DFT results

PET-OMAD-S (machine-learned potential) run on AlB2-type scandium diboride (space group P6/mmm), 15 GPa finished: average volume per atom = 9 Å^3/atom [experimental value: ScB2 (P6/mmm) at ambient pressure: volume = 10.08 Å³/atom (diffraction)]
DFT (PBEsol) run on ZrNbC2 (space group P-3m1) finished: N(E) within ~0.2 eV of E_F = 0.355 states/eV per atom, mean carrier speed at the Fermi energy = 5.027 10⁵ m/s, shear modulus (VRH average) = 138.8 GPa, Young's modulus (Voigt–Reuss–Hill average) = 350.7 GPa, C11 = 447.9 GPa, C12 = 135.5 GPa [experimental value: Zr0.5Nb0.5C (alloy, Fm-3m): Young's modulus = 451 GPa (before irradiation)]
DFT (PBE) run on RuCu2 (space group I4/mmm), keeping the RuAl2 lattice finished: total magnetic moment per atom = 0.5 μB/atom
DFT (PBEsol) run on anatase TiO2 (space group I41/amd), at 2.5 GPa finished: computed minimum direct band gap = 2.425 eV [experimental value: TiO2 (anatase, I41/amd) at ambient pressure: smallest direct gap = 3.98 eV (experiment quoted from earlier work)]
DFT (PBEsol) run on TiNb3H8 (space group Pm-3m) finished: formation energy per atom = -0.4 eV per atom
DFT (PBEsol) run on BaCu2S2 (space group I4/mmm) finished: formation energy per atom = -1.0 eV per atom
DFT (PBE) run on MoIr3 (space group P-6m2) finished: average volume per atom = 15 Å^3/atom [experimental value: MoIr3 (P63/mmc): volume = 14.29 Å³/atom (diffraction)]
DFT (LDA) run on K2NiF4-type K2MgF4 finished: computed band gap = 6.4 eV
DFT (PBEsol) run on C15 CaPt2 (space group Fd-3m) finished: average volume per atom = 18 Å^3/atom
DFT (PBEsol) run on GaBSb2 (space group P-4m2) finished: shear modulus (VRH average) = 43.55 GPa, Young's modulus (Voigt–Reuss–Hill average) = 108.7 GPa, C11 = 131.4 GPa, C12 = 29.57 GPa, C13 = 49.77 GPa, C33 = 125.4 GPa
PBEsol on HSE06 bands with spin–orbit coupling run on 3C-SiC (space group F-43m), +3% biaxial strain in the (110) plane finished: 300 K electron mobility averaged over x, y and z = 1720 cm²/(V s), mean mobility of electrons parallel to the strained plane at T = 300 K = 1802 cm²/(V s), out-of-plane component of the electron mobility μ_n under in-plane strain (300 K) = 1557 cm²/(V s), isotropically averaged hole mobility (T = 300 K) = 385.2 cm²/(V s), 300 K average hole mobility in the plane of the applied strain = 165.9 cm²/(V s), μ_h,⊥ (⊥ to strained plane, T = 300 K) = 823.8 cm²/(V s) [experimental value: SiC (3C, F-43m): hole mobility = 100 cm²/(V s) (298 K, low doping); unstrained SiC (β, F-43m): electron mobility = 0.1 m²/(V s), or 1000 cm²/(V s) (300 K, intrinsic)]
DFT (PBE) run on WTaCSi (space group Pmm2) (remark: doubtful: it includes the strain energy of another functional's geometry) finished: formation energy per atom = 0.0 eV per atom
DFT (PBEsol) run on TaNbMo2 (space group Cmm2) finished: lattice parameter along the a axis = 3.186 Å, lattice parameter b = 4.577 Å, lattice parameter c = 8.972 Å, mass density = 11.82 g/cm³, mean nearest-neighbor separation = 2.701 Å
MACE-MPA-0 (machine-learned potential) run on RbN2 (space group I4/mmm) finished: bulk modulus B_0 = 19 GPa
DFT (PBEsol) run on CdZnSSe (space group P3m1) finished: formation energy per atom = -0.6 eV per atom
DFT (PBE) run on D022 InPd3 finished: average volume per atom = 16 Å^3/atom